Simulation summary

Within PBE+D3, cubic Laves phase NdPt2 is found to have a heat of formation of -1.03 eV/atom. In the lab, NdPt2 (Fd-3m) shows a formation enthalpy of -293.8 kJ/mol (powder, direct synthesis calorimetry).
tetragonal AgInS2 was studied in vdW-DF-cx, where its a-axis lattice constant equals 5.842 angstrom and its c-axis lattice parameter equals 11.329 angstrom. As measured, it has a = 5.82, c = 11.17 Å (chalcopyrite, 298 K).